Q: What does HSE06@PBE give for the neutral Te vacancy (VTe) (site 2 of 3) in monoclinic In4 S1 Te5 in Cm (30 atoms per supercell)?
A: The calculated maximum bandgap in the neighbourhood of the Fermi energy is 1.228 eV and the calculated energy separation between the highest filled and lowest empty states is 1.228 eV.

Task: estimate the hybrid DFT (HSE06) result for V substituting for Ti in Ba2ZrTiO6 in Pmm2 (1 in 4) (remark: doubtful).
Answer: calculated maximum bandgap in the neighbourhood of the Fermi energy 2.923 eV
Experimentally, undoped Ba2ZrTiO6 (alloy, Pm-3m) has a band gap of 3.3 eV (diffuse reflectance).

Q: What does PBE0 give for a neutral B vacancy in Li3BN2 in I41/amd (24-atom cell) (remark: doubtful)?
A: The calculated maximum bandgap in the neighbourhood of the Fermi energy is 2.525 eV.

Task: estimate the HSE06@PBE result for Ge2Y2Te5 in P-3m1.
Answer: calculated maximum bandgap in the neighbourhood of the Fermi energy 1.344 eV and calculated energy separation between the highest filled and lowest empty states 1.344 eV

Q: What does DFT-PBE give for a Se substitutional on Te (SeTe) in rock-salt PbTe (1 in every 16 substituted)?
A: The calculated maximum bandgap in the neighbourhood of the Fermi energy is 0.613 eV and the calculated energy separation between the highest filled and lowest empty states is 0.613 eV.
As measured, undoped PbTe (Fm-3m) has a band gap of 0.31 eV (direct).

Q: What does GFN1-xTB (tight binding) give for GeSi5 in C2/m?
A: The calculated maximum bandgap in the neighbourhood of the Fermi energy is 0.224 eV and the calculated energy separation between the highest filled and lowest empty states is 0.224 eV.

Q: What does MS2 give for the neutral Te vacancy (VTe) in orthorhombic Ag1 Te1 Tl1 in Pnma (24 atoms per supercell)?
A: The calculated maximum bandgap in the neighbourhood of the Fermi energy is 0.373 eV and the calculated energy separation between the highest filled and lowest empty states is 0.373 eV.

Q: What does r2SCAN+rVV10 give for a Ba substitutional on Cs (BaCs) in monoclinic Cs2 Mn1 Te2 in C2/c (1 in every 12 substituted)?
A: The calculated maximum bandgap in the neighbourhood of the Fermi energy is 2.241 eV and the calculated energy separation between the highest filled and lowest empty states is 0.000 eV.

Q: What does hybrid DFT (HSE06) give for orthorhombic Ge1 O8 Sn3 in Immm?
A: The calculated maximum bandgap in the neighbourhood of the Fermi energy is 2.689 eV and the calculated energy separation between the highest filled and lowest empty states is 2.689 eV.

Task: estimate the DFT-PBEsol result for a neutral He interstitial in Si2C3 in I-4m2 (50-atom cell).
Answer: calculated maximum bandgap in the neighbourhood of the Fermi energy 1.318 eV and calculated energy separation between the highest filled and lowest empty states 1.318 eV

Task: estimate the HSE06@PBE result for a neutral Al-on-In antisite (AlIn) (next to 1 Bi and 3 P) in monoclinic Al2 Bi1 In2 P3 in Pm (32 atoms per supercell).
Answer: calculated maximum bandgap in the neighbourhood of the Fermi energy 0.792 eV and calculated energy separation between the highest filled and lowest empty states 0.792 eV

Task: estimate the MS2 result for an As substitutional on Ge (AsGe) (site 4 of 4) in orthorhombic Ge2 Si5 in Imm2 (1 in every 8 substituted).
Answer: calculated maximum bandgap in the neighbourhood of the Fermi energy 0.490 eV and calculated energy separation between the highest filled and lowest empty states 0.000 eV

Task: estimate the hybrid DFT (HSE06) result for a Cl substitutional on I (ClI) in a sheet of I2 Mg1 (1 in every 24 substituted).
Answer: calculated maximum bandgap in the neighbourhood of the Fermi energy 4.601 eV and calculated energy separation between the highest filled and lowest empty states 4.601 eV

Task: estimate the DFT-PBEsol result for a Ga substitutional on Zn (GaZn) in tetragonal Mg1 O2 Zn1 in P-4m2 (25% Ga doping).
Answer: calculated maximum bandgap in the neighbourhood of the Fermi energy 1.502 eV and calculated energy separation between the highest filled and lowest empty states 0.000 eV
Experimentally, Mg1 O2 Zn1 (alloy, P63mc) has a band gap of 4.5 eV (film).

Task: estimate the hybrid DFT (HSE06) result for a Sb substitutional on Se (SbSe) in trigonal In4 S1 Se1 Te2 in P3m1 (1 in every 4 substituted).
Answer: calculated maximum bandgap in the neighbourhood of the Fermi energy 0.486 eV and calculated energy separation between the highest filled and lowest empty states 0.000 eV

Task: estimate the DFT-PBEsol result for Pb substituting for In in ScInGa2O6 in R3 (1 in 4).
Answer: calculated maximum bandgap in the neighbourhood of the Fermi energy 1.384 eV and calculated energy separation between the highest filled and lowest empty states 0.000 eV